## monoclinic CdMnS<sub>2</sub> [Cm], under uniaxial strain of -1.2% in the [100] direction
LDA results
calculated energy band gap: 1.1 eV
expt.: unstrained Mn0.5Cd0.5S (alloy): optical gap = 2.24 eV (powder, direct-gap plot, (αhν)^2, diffuse reflectance Tauc plot)

## monoclinic ordered GaP<sub>0.25</sub>As<sub>0.5</sub>Sb<sub>0.25</sub> [Pm], (100) in-plane biaxial strain of -1.5%
WC results
calculated energy band gap: 0.0 eV

## WMoS2Se2 [P-6m2], +0.5% uniaxial strain along [1-100]
HSE06@PBE results
calculated energy band gap: 1.0 eV
expt.: WMoS2Se2 (alloy, P63/mmc): optical gap = 1.74 eV (nanostructure, UV-Vis absorbance)

## trigonal ScBP<sub>2</sub> [P-3m1], under uniaxial strain of +0.75% in the [0001] direction
r²SCAN results
calculated energy band gap: 0.0 eV

## InP (indium(III) phosphide), (001) in-plane biaxial strain of -3%
GW (G₀W₀@PBE) results
calculated energy band gap: 1.3 eV
expt.: unstrained InP (cubic (-43m), F-43m): band gap = 1.35 eV

## monoclinic ordered W<sub>0.6</sub>Mo<sub>0.4</sub> [C2/m], shear strain of +4.5% between the [001] and [010] directions
PBEsol results
calculated energy band gap: 0.0 eV

## rhombohedral Zr<sub>5</sub>C<sub>2</sub>As<sub>3</sub> [R-3m]
WC results
calculated energy band gap: 0.0 eV

## orthorhombic barium titanium oxide
GW (G₀W₀@LDA) results
calculated energy band gap: 3.9 eV
expt.: BaTiO3 (tetragonal, P4mm): band gap = 3.2 eV

## YLuO3 [P-3m1], +1% biaxial strain in the (0001) plane
r²SCAN results
calculated energy band gap: 4.7 eV

## orthorhombic ordered Ga<sub>0.75</sub>Al<sub>0.25</sub>N [Pmc2<sub>1</sub>], under uniaxial strain of +3% in the [100] direction
HSE06@PBE results
calculated energy band gap: 3.3 eV
expt.: Ga0.75Al0.25N (alloy): optical gap = 4.2 eV (film, nanostructure, 10 K, approximate absorption edge, waveguide layer in GaN quantum dot heterostructure, photoluminescence excitation)

## SnSi4C3Ge2 [P3m1], at 10 GPa
r²SCAN results
calculated energy band gap: 0.0 eV

## CuAu-ordered Ga<sub>0.5</sub>Al<sub>0.5</sub>N, shear strain of +1.5% between the [110] and [001] directions
GW (G₀W₀@PBE) results
calculated energy band gap: 4.1 eV